First-principles data

## Ba₂Mn₂OSb₂ [P6₃/mmc, hexagonal]
GGA-PBEsol results
volume: 26.2 Å³/atom
measured: volume = 27.50 Å³/atom (diffraction)

## FeCoB2 [I-4m2], -1.5% biaxial strain in the (001) plane
GGA-PBE results
strain normal to the (001) plane: 1.076 %

## MoSe₄W [P-6m2, hexagonal], -0.75% uniaxial strain along [0001]
TASK results
theoretical band gap: 1.05 eV
measured: Mo0.5W0.5Se2 (monolayer, P63/mmc): optical gap = 1.65 eV (monolayer, 12 K, photoluminescence)

## BGaNSb [R3m, rhombohedral]
SevenNet-0 (machine-learned potential) results
bulk modulus: 48 GPa

## monoclinic MnSb2S4 [C2/m], -0.75% biaxial strain in the (001) plane
LDA results
largest spin moment on one atom: 4.137 μB

## Pt₃Si₄Ti [Pm, monoclinic], -1.5% biaxial strain in the (001) plane
GGA-PBE results
lattice constant a: 5.502 Å
lattice constant b: 3.521 Å
lattice constant c: 6.322 Å
density: 10.11 g/cm³
mean distance to the nearest neighbour: 2.458 Å
shortest distance from Pt to its first shell of neighbours: 2.414 Å

## AsB₂N [P-6m2, hexagonal]
rev-vdW-DF2 results
remark: doubtful
formation energy: 0.62 eV/atom

## hcp Ru [P63/mmc], +1% biaxial strain in the (0001) plane
r²SCAN results
density of states within about 0.2 eV of the Fermi level: 0.740 states/eV per atom
mean Fermi velocity: 7.166 10⁵ m/s

## As₃Ga₃In₂P₂ [R3m, rhombohedral]
LDA results
volume: 23.2 Å³/atom

## BrOSb, 2D form
GGA-PBEsol results
lattice constant a: 3.780 Å
mean distance to the nearest neighbour: 2.529 Å
height between the outermost atoms: 5.542 Å

## Mo₂Ta₂W [C2/m, monoclinic], +1.5% biaxial strain in the (001) plane
GGA-PBE results
density of states within about 0.2 eV of the Fermi level: 0.498 states/eV per atom

## AlAuSe₂ [P3m1, trigonal], on the lattice of AuGaSe2
GGA-PBE results
density of states within about 0.2 eV of the Fermi level: 0.177 states/eV per atom
mean Fermi velocity: 3.413 10⁵ m/s

## Co₃Fe₄Pd [Im-3m, cubic], -1.5% uniaxial strain along [111]
LDA results
lattice constant a: 5.631 Å
density: 9.424 g/cm³
mean distance to the nearest neighbour: 2.407 Å
shortest distance from Fe to its first shell of neighbours: 2.407 Å
longest distance from Fe to its first shell of neighbours: 2.449 Å
mean transverse strain: 0.394 %

## F₃RbSn [Pm-3m, cubic]
GGA-PBE results
hole mass (harmonic mean over directions): 0.238 m_e
shear modulus (Hill average): 15.52 GPa
Young's modulus (Hill average): 41.35 GPa
elastic constant C11: 81.63 GPa
elastic constant C12: 20.83 GPa

## AsAu₃Se₃ [R3c, rhombohedral]
SevenNet-l3i5+D3(BJ) (machine-learned potential) results
volume: 22.7 Å³/atom

## Ga₆MgPd [P4/mmm, tetragonal]
MS2 results
density of states within about 0.2 eV of the Fermi level: 0.264 states/eV per atom

## CsCl-type CdLa [Pm-3m]
rev-vdW-DF2 results
volume: 29.6 Å³/atom
measured: volume = 29.89 Å³/atom (diffraction)

## BaIn₄ [I4/mmm, tetragonal]
GGA-PBE results
density of states within about 0.2 eV of the Fermi level: 0.300 states/eV per atom

## moschelite (HgI)
PBEsol+D3(BJ) results
remark: doubtful: it relaxed to a cell whose proportions differ from the given one's by over 8%
lowest optical phonon at the zone centre (negative if imaginary): 29.90 cm⁻¹

## AsCl₄Cs [Cmmm, orthorhombic]
LDA results
remark: doubtful: it includes the strain energy of another functional's geometry
formation energy: -1.21 eV/atom

## AsO₈PPb₃ [R3m, rhombohedral], at 8 GPa
PBE0@PBE results
theoretical band gap: 5.24 eV

## Co₂Fe₃Ni₇ [P-4m2, tetragonal], -2.4% biaxial strain in the (001) plane
PW91 results
magnetic moment: 1.34 μB/atom

## Br₂Cl₂Nb [Cm, monoclinic]
optB88-vdW results
theoretical smallest direct gap: 0.913 eV

## Al₃AsGa₃P₅ [P1, triclinic], +3% shear strain between [100] and [001]
HSE06@PBE results
theoretical smallest direct gap: 2.109 eV